Computed values

Crystal & Symmetry & Case & Functional & Remark & Result & observed \\
\hline
ZrOTe & P4/nmm & temperature: 900, bands: hse06, doping: 21 & Boltzmann transport at a constant relaxation time (r²SCAN's bands fitted to HSE06's, with spin-orbit coupling) & - & Seebeck coefficient at 900 K and an electron concentration of 10²¹ cm⁻³ in the constant relaxation time approximation -210 μV/K; conductivity mass for n-type doping of 10²¹ cm⁻³ at 900 K 1.60 m0; Nv*K* at 900 K for an electron density of 10²¹ cm⁻³ 3.2; power factor S²σ at optimal electron doping at 900 K for a relaxation time of 10 fs 77.2 μW/(cm K²); peak thermoelectric power factor (PF) for electrons along the most favorable axis at 900 K with a constant relaxation time of 10 fs 104.3 μW/(cm K²); n-type power factor anisotropy at 900 K (best-axis peak over worst-axis value at the same doping) 4.4 & - \\
NbTe2 (niobium ditelluride) & P-6m2, #187 & - & r²SCAN+rVV10 & - & volume 27.5 Å³/atom & NbTe2 (C2/m): volume 26.20 Å³/atom (diffraction) \\
Ca3ScPd4 & P4/mmm, #123 & - & r2SCAN & - & E_form -0.73 eV per atom & - \\
In7GaAs8 & F-43m & - & Boltzmann equation in r²SCAN+rVV10 & - & r2SCAN Boltzmann-transport lattice thermal conductivity anisotropy (highest/lowest direction) at 300 K 1.00; minimum over directions of the lattice thermal conductivity κl at 300 K from r2SCAN Boltzmann transport 17.34 W/(m·K); mean relative phonon linewidth at 300 K (BTE, r2SCAN) 0.97 %; BTE-calculated mean phonon thermal conductivity κph at 300 K using the r²SCAN functional 17.34 W/(m·K) & - \\
half-Heusler ScNiBi & F-43m & - & r²SCAN's bands fitted to HSE06's (with spin-orbit coupling) & - & band-gap energy of the bands employed, from HSE06 with spin-orbit coupling (SOC) 0.19 eV & - \\
W2Si & I4/mcm, #140 & - & G0W0 from r²SCAN & - & G0W0 electron lifetime at 2 eV 6.2 fs; electron IMFP at 2 eV (G0W0) 2.4 nm; electron IMFP at 5 eV (G0W0) 0.9 nm; τh at 2 eV (G₀W₀) 6.6 fs; G0W0 hole inelastic mean free path at 2 eV 2.9 nm & - \\
Sc3Ge2S & Immm, #71 & - & r²SCAN with the coupling to phonons & - & γ (r2SCAN, with SOC correction if any) 7.54 mJ/(mol K²) & - \\
ordered Hf0.5Ti0.5O2 & P2/c, #13 & without spin polarization & r2SCAN & - & volume 11.1 Å³/atom & - \\
chalcopyrite silver aluminum disulfide & I-42d, #122 & - & TASK & - & computed TASK lowest direct band gap minus fundamental band gap 0.00 eV & - \\
Fe3Co2 & R-3m & - & r2SCAN & - & volume 11.5 Å³/atom & - \\
Al4Se3 & Pnnm, #58 & - & r²SCAN+rVV10 & - & theoretical density 3.77 g/cc; E_hull (compound itself excluded from the hull) 255 meV atom⁻¹; cohesion energy 3.75 eV per atom & - \\
Ca8MnFe2N8 & C2/m, #12 & - & r2SCAN & - & volume 16.0 Å³/atom & - \\
rocksalt yttrium arsenide & Fm-3m, #225 & - & phonons alone in r²SCAN, at 300 K & - & electron mean free path λ at 300 K (r2SCAN, with any SOC correction) 30.5 nm; phonon-limited electrical resistivity at 300 K 35.57 μΩ cm & - \\
Mg2Ge3O8 & P4_332, #212 & without spin polarization & r2SCAN & - & E_form -2.18 eV per atom & - \\
ScHfN2 & R-3m & - & r²SCAN, from the Fermi surface & - & mean intraband plasma frequency 6.63 eV & - \\
anorthite (CAS2) & P-1, #2 & - & r²SCAN+rVV10 & - & E_form -3.27 eV per atom & formation enthalpy -4227.9 kJ/mol (298 K) \\
MoP2 & Cmc21 & - & r2SCAN & - & volume 14.8 Å³/atom & - \\
SrCaZn3 & Cmcm, #63 & - & r2SCAN & - & phonon-limited resistivity at 300 K along the most conductive direction (r2SCAN) 20.64 μΩ cm; r2SCAN electrical resistivity anisotropy ratio (max/min) 1.87; electrical resistivity due to phonon scattering at 77 K, calculated with Ziman's formula and the r2SCAN functional 5.75 μΩ cm; temperature coefficient of the phonon-limited resistivity at 300 K in r2SCAN 0.346 % per K; Drude momentum relaxation time at T = 300 K calculated with r²SCAN 8.4 fs; plasma energy ħω_p (r2SCAN) 4.54 eV & - \\
Zr4BN & Imma, #74 & - & r²SCAN, harmonic & - & min ω_opt(Γ) (r2SCAN, < 0 if imaginary) 138 cm^-1; r2SCAN wavenumber of the highest optical mode at Γ excluding the non-analytical term 647 cm^-1; min. cell-doubling phonon freq. (r2SCAN, imaginary as negative) 68 cm^-1; phonon ω_min (r2SCAN, negative if imaginary, else 0) 0 cm^-1; highest frequency in the r²SCAN phonon dispersion 649 cm^-1; r²SCAN mean phonon frequency 290 cm^-1 & - \\
ordered Ga0.5Al0.5N & P3m1, #156 & - & HSE06 & - & computed minimum vertical gap between the valence and conduction bands 4.24 eV; theoretical density 4.76 g/cc; E_hull (compound itself excluded from the hull) 8 meV atom⁻¹ & - \\
Zr4ON & I4_1md, #109 & - & r2SCAN & - & computed bandgap 0.00 eV & - \\
Ca3Sn2O7 & Cmc2_1, #36 & - & r²SCAN's bands fitted to HSE06's (with spin-orbit coupling) & - & band-gap energy of the bands employed, from HSE06 with spin-orbit coupling (SOC) 4.45 eV & - \\
Li4OsH6 & R-3c, #167 & - & HSE06 & - & computed minimum vertical gap between the valence and conduction bands 4.00 eV; computed fundamental gap including spin–orbit effects 3.69 eV & - \\
TiMoB2 & Amm2 & - & r2SCAN & - & λ⟨ω²⟩ (r2SCAN, with any SOC correction) 332 meV²; ωln 37.7 meV & - \\
Li2HgBi & Fm-3m, #225 & (311) surface plane & r²SCAN+rVV10 & - & specific surface energy 0.64 J/m2 & - \\
Ca2(O2)Cl2 & C2/m, #12 & - & evGW0 from r²SCAN & - & Eg^dir (evGW₀) 7.41 eV & - \\
PrGeO & R-3m, #166 & - & G0W0 from r²SCAN & 4f levels left out & computed smallest direct gap from G₀W₀, neglecting the electron–hole interaction 1.42 eV & - \\
Mn2Al & I4/mmm, #139 & (110) surface plane & r2SCAN & - & specific surface energy 1.60 J/m2 & - \\
AgGe4Te5 & I4/mmm, #139 & - & r²SCAN+rVV10 & - & lowest phonon frequency among zone-center optical and cell-doubling modes (dispersion-corrected r2SCAN) -86 cm^-1 & - \\
AcAgSe2 & P2_1/c, #14 & - & r2SCAN & - & bulk elastic modulus 55 GPa & - \\
In2TeS2 & I41md & - & r²SCAN+rVV10 & - & bulk elastic modulus 20 GPa & - \\
Ca4MnO5 & C2/m, #12 & - & r²SCAN+U, with PBEsol+U's ε∞ & - & static relative permittivity 18.6 & - \\